Calculated properties

We ran HSE06@PBE on Zr2CaPbO6 (P4/mmm) and found that its calculated band gap is 4.32 eV. When Ru4LaGdSi4 (Cmmm) (under biaxial strain of +1% in the (010) plane, other dimensions fixed) is calculated with PBEsol, the calculated band gap is 0.00 eV. When a sheet of BiOI (uniaxial ε = +1% along the shortest lattice translation) is calculated with LAK, the calculated band gap is 2.20 eV. When SnSi6Ge7 (R3) (ε_biax = -0.8% in the (0001) plane) is calculated with PBE0@PBE, the calculated band gap is 1.68 eV. When wurtzite GaSb (P63mc) (-1.5% uniaxial strain along [11-20], other dimensions held) is calculated with r2SCAN, the calculated band gap is 0.49 eV. Experimentally, GaSb (P63mc) has a band gap of 0.84 eV (nanostructure, monochromated valence EELS onset). We ran PBE on WVO5 (I4mm) (under 3 GPa) and found that its calculated band gap is 0.00 eV. We ran PBEsol on PbZr (Pnma) and found that its calculated band gap is 0.00 eV. When Cu10ScSr (P6/mmm) (under 4 GPa) is calculated with r2SCAN, the calculated band gap is 0.00 eV.